First-principles data

DFT-r2SCAN run on Li8 Si1 Sr1 (space group R3̄m, no. 166) finished: frequency of the highest optical mode at q = 0 neglecting LO–TO splitting = 406 cm^-1, lowest optical phonon frequency = 66 cm^-1, vibrational frequency of strontium moving in phase with its own copies = 64 cm^-1
optB86b-vdW run on I6 Mg1 Pt1 (space group P3̄1m, no. 162) finished: total magnetic moment per atom = 0.00 μB per atom
DFT-HSE06 run on Hf2 Li1 N3 (space group Cmcm, no. 63) finished: total magnetic moment per atom = 0.00 μB per atom
DFT-r2SCAN run on ordered Rb₀.₅Na₀.₅Br (space group R3̄m, no. 166) finished: clamped-ion permittivity ε_∞ computed with the r2SCAN functional = 2.62
r2SCAN+rVV10 run on Ba2 Cs2 H3 N1 (space group R3̄m, no. 166) finished: total magnetic moment per atom = 0.00 μB per atom
r2SCAN+rVV10 run on B1 F6 La1 (space group P2₁, no. 4) finished: formation energy = -3.75 eV/atom
DFT-r2SCAN run on Os2 Si2 Y1 (space group I4/mmm, no. 139) finished: volume = 16.7 Å³/atom
r2SCAN+rVV10 run on LiCuMgTe2 (space group P3m1) finished: volume = 22.3 Å³/atom
DFT-r2SCAN run on Al1 Na1 O8 S2 (space group C2/m, no. 12) finished: clamped-ion dielectric permittivity ε(∞) = 2.40, lowest optical phonon frequency = 80 cm^-1, highest phonon frequency at Γ with the non-analytical term correction = 1335 cm^-1, Pekar factor 1/ε_∞ − 1/ε_0 = 0.270
r2SCAN+rVV10 run on ordered Na₀.₅Li₀.₅F (space group P4̄m2, no. 115) finished: static dielectric constant ε_0 = 3.8
DFT-r2SCAN run on Cu3 Mg1 S8 (space group R3̄, no. 148) finished: formation energy = -0.39 eV/atom
DFT-r2SCAN run on Ca1 F6 Ti1 (space group R3̄, no. 148) finished: volume = 16.7 Å³/atom; vs observed: Ca1 F6 Ti1 (R-3m): volume 16.99 Å³/atom (diffraction)
r2SCAN, of the electrons alone, at long wavelengths run on Nd2 O7 Ti2 (space group I4̄2d, no. 122) finished: refractive index = 2.330, optical birefringence = 0.010
DFT-r2SCAN run on In1 S2 Zr1 (space group P3̄m1, no. 164) finished: ρ_calc = 4.80 g/cm3, formation energy with respect to competing phases = 36 meV/atom, cohesive energy = 4.81 eV/atom, electronic DOS g(E_F) = 0.42 per eV per atom
r2SCAN+D4 run on C1 F2 Y1 (space group R3̄m, no. 166) finished: volume = 12.8 Å³/atom
r2SCAN+rVV10 run on Br4 K2 Pd1 (space group P4/mmm, no. 123) finished: ρ_calc = 3.67 g/cm3, formation energy with respect to competing phases = -18 meV/atom, cohesive energy = 3.07 eV/atom; vs observed: density 3.559 g/cm³
DFT-r2SCAN run on C1 Li2 S3 (space group C2/c, no. 15) finished: volume = 19.6 Å³/atom
DFT-HSE06 run on Cl1 N3 Sr1 (space group P2₁/m, no. 11) finished: calculated smallest direct gap = 5.78 eV
DFT-r2SCAN run on Hg2 Na3 Pb2 Tb1 (space group Fmmm, no. 69) (remark: 4f moments left out) finished: total magnetic moment per atom = 0.00 μB per atom
PET-MAD, harmonic (on a structure that the potential relaxed and DFT didn't) run on Ca1 H6 Ta3 (space group P4̄m2, no. 115), element: H finished: lowest Γ-point optical phonon frequency from a machine-learned potential (negative if imaginary) = 69 cm^-1, ω_max(Γ) (MLIP, no LO-TO splitting) = 1399 cm^-1, MLIP-predicted frequency of the softest cell-doubling mode (negative for an unstable mode) = 25 cm^-1, most negative phonon frequency (MLIP, 0 if no imaginary modes) = 0 cm^-1, upper limit of the phonon spectrum predicted by an ML potential = 1599 cm^-1, average vibrational frequency calculated with a machine-learned force field = 815 cm^-1
DFT-r2SCAN run on Mo5Si6 (space group I4/mmm) finished: α_sol (flat surface) = 32 %, localised surface plasmon Q factor (−ε_1/ε_2) for 633 nm light = 0.76, R(633 nm) = 66 %, polarization contrast in reflectance at 633 nm = 5 points, intermediate principal plasma energy normalized to the largest = 1
DFT-PBEsol run on C1 In2 N1 Ti4 (space group P3̄m1, no. 164) finished: ρ_calc = 6.46 g/cm3, electronic DOS g(E_F) = 0.43 per eV per atom
DFT-r2SCAN run on Cu1 Li1 Pd1 Sb1 (space group F4̄3m, no. 216) finished: volume = 15.4 Å³/atom
DFT-r2SCAN run on Na2S2O5 (space group P21/m) finished: frequency of the highest optical mode at q = 0 neglecting LO–TO splitting = 1203 cm^-1